First-principles data

Q: What does DFT (PBE) give for rhombohedral NiPdSi4 (R-3m, rhombohedral) (at 2.5 GPa)?
A: The density of states within about 0.2 eV of the Fermi energy is 0.341 states/eV per atom.

Q: What does DFT (LDA) give for wurtzite indium nitride (P63mc, hexagonal) (+0.8% biaxial strain in the (0001) plane)?
A: The strain along the (0001) plane normal is -0.635 %.

Task: estimate the DFT (r2SCAN) result for tetragonal Sr3RbAsSe2 (P4/mmm, tetragonal) (-2% biaxial strain in the (001) plane).
Answer: density of states within about 0.2 eV of the Fermi energy 0.180 states/eV per atom, E_strained − E_unstrained 7.524 meV per atom and average in-plane stress (tensile positive) -1.654 GPa

Task: estimate the DFT (PBE) result for cubic Eu3SrO4 (Pm-3m, cubic) (on the lattice of BaEu3O4).
Answer: net magnetic moment μ 2.6 Bohr magnetons per atom

Task: estimate the DFT (LDA) result for hexagonal B3N2Sb (P-6m2, hexagonal).
Answer: V/N 13 A^3/atom

Q: What does WC give for Pt3Pd4NiSi8 (Pm) (remark: doubtful: it includes the strain energy of another functional's geometry)?
A: The ΔHf is -0.6 eV/atom.

Q: What does WC give for hexagonal Co3LaSi2 (P6/mmm, hexagonal)?
A: The V/N is 14 A^3/atom.

Q: What does DFT (PBE) give for WNbS4 (P-6m2) (+0.5% biaxial strain in the (0001) plane)?
A: The calculated VBM–CBM gap is 0.0 eV.

Q: What does CHGNet 0.3.0 (machine-learned potential) give for orthorhombic ordered W0.5Mo0.5 (Cmme, orthorhombic) (+2% biaxial strain in the (100) plane)?
A: The E_strained − E_unstrained is 9.946 meV per atom and the average in-plane stress (tensile positive) is 4.571 GPa.

Task: estimate the AM05 result for cubic ZnGa3 (Pm-3m, cubic).
Answer: ΔHf 0.0 eV/atom

Task: estimate the DFT (PBEsol) result for a 2D sheet of VSSe (+1% biaxial strain in its plane).
Answer: net magnetic moment μ 0.1 Bohr magnetons per atom

Task: estimate the DFT (r2SCAN) result for monoclinic ordered TaW0.25Mo0.75N2 (C2/m, monoclinic) (+2.25% biaxial strain in the (010) plane).
Answer: V/N 11 A^3/atom

Q: What does DFT (PBEsol) give for Pd7Se2 (P21/c) (-1.2% biaxial strain in the (010) plane)?
A: The V/N is 15 A^3/atom.
As measured, unstrained Pd7Se2 (P21/c) has a volume of 15.45 Å³/atom (diffraction).

Q: What does DFT (PBE) give for hexagonal ordered NiSe0.5S0.5 (P-6m2, hexagonal) (on the lattice of V2SeS)?
A: The nearest-neighbor distance averaged over all atoms is 2.497 Å and the average of the 7 shortest interatomic distances from the Ni site is 2.554 Å.

Task: estimate the rSCAN result for trigonal ordered In0.75Al0.25P0.75As0.25 (P3m1, trigonal).
Answer: calculated minimum direct energy gap 1.076 eV

Q: What does DFT (PBEsol) give for KNbO3 (Amm2) (-0.75% biaxial strain in the (100) plane)?
A: The cell length a is 3.977 Å, the unit-cell parameter b is 5.636 Å, the cell length c is 5.654 Å, the mass per unit volume is 4.718 g/cc, the nearest-neighbor distance averaged over all atoms is 2.083 Å and the smallest first-neighbour distance of oxygen is 1.894 Å.
In the lab, KNbO3 (orthorhombic perovskite, Amm2) shows a = 3.973 Å (ceramic, 300 K, powder XRD, on the paper's own axes). In the lab, unstrained KNbO3 (Amm2) shows a density of 4.59 g/cm³ (298 K).

Task: estimate the DFT (PBE) result for double perovskite IrCaBa2O6 (+2.4% uniaxial strain along [001]) (remark: not the ground state; doubtful).
Answer: net magnetic moment μ 0.3 Bohr magnetons per atom

Task: estimate the optB88-vdW result for trigonal Pt3TeSe5 (P3m1, trigonal) (remark: doubtful: it includes the strain energy of another functional's geometry).
Answer: ΔHf -0.3 eV/atom

Q: What does DFT (r2SCAN) give for NaBiO3 (R-3c)?
A: The cell length a is 5.718 Å, the cell length c is 13.97 Å, the mass per unit volume is 7.052 g/cc, the nearest-neighbor distance averaged over all atoms is 2.137 Å and the min. NN distance for Bi is 2.101 Å.
In the lab, NaBiO3 (R-3) shows a density of 6.5 g/cm³ (given as relative density).

Q: What does DFT (PBE) give for orthorhombic Ti2ZrPb3O9 (Pmm2, orthorhombic) (+2% biaxial strain in the (001) plane)?
A: The E_strained − E_unstrained is 3.346 meV per atom and the average in-plane stress (tensile positive) is 1.903 GPa.

Task: estimate the rigid-ion Morse (force field) result for trigonal ordered Mg2Sn0.5Si0.5O4 (P3m1, trigonal).
Answer: lowest zone-centre optic mode frequency (negative when imaginary) -65.00 cm^-1

Task: estimate the B3PW91 result for Si3Ge5 (P-43m).
Answer: calculated minimum direct energy gap 1.517 eV

Q: What does RPBE give for InMo6S8 Chevrel phase (-2.25% biaxial strain in the (0001) plane) (remark: doubtful)?
A: The density of states within about 0.4 eV of the Fermi energy is 0.527 states/eV per atom.

Task: estimate the PET-OMat-S (machine-learned potential) result for monoclinic In3Au7 (C2, monoclinic).
Answer: V/N 19 A^3/atom
In the lab, In3Au7 (P-3) shows a volume of 18.32 Å³/atom (diffraction).

Q: What does PBE0 give for MgCdZnO3 (P3m1) (+0.75% uniaxial strain along [1-100])?
A: The calculated VBM–CBM gap is 3.2 eV.

Task: estimate the DFT (PBEsol) result for CaCu5-type lanthanum pentanickel (P6/mmm, hexagonal) (+0.5% biaxial strain in the (0001) plane).
Answer: net magnetic moment μ 0.2 Bohr magnetons per atom

Q: What does DFT (PBEsol) give for monoclinic ZnPtHf4 (C2/m, monoclinic)?
A: The ΔHf is -0.5 eV/atom.

Q: What does DFT (r2SCAN) give for Sn6SiO8 (P63mc) (remark: doubtful: it includes the strain energy of another functional's geometry)?
A: The ΔHf is -1.7 eV/atom.

Task: estimate the DFT (PBEsol) result for In2AlP2As (P3m1).
Answer: bulk modulus B0 68 GPa

Q: What does revPBE+D3(BJ) give for rhombohedral LiSbF6 (lithium hexafluoroantimonate) (R-3, rhombohedral)?
A: The calculated minimum direct energy gap is 5.287 eV.

Task: estimate the DFT (LDA) result for tetragonal CuH2 (P42/mnm, tetragonal).
Answer: V/N 7 A^3/atom

Task: estimate the MACE-MPA-0 (machine-learned potential) result for monoclinic NbHf5N6 (C2/m, monoclinic) (+2% uniaxial strain along [100], other dimensions held).
Answer: E_strained − E_unstrained 6.062 meV per atom and applied uniaxial stress (σ > 0 for tension) 8.076 GPa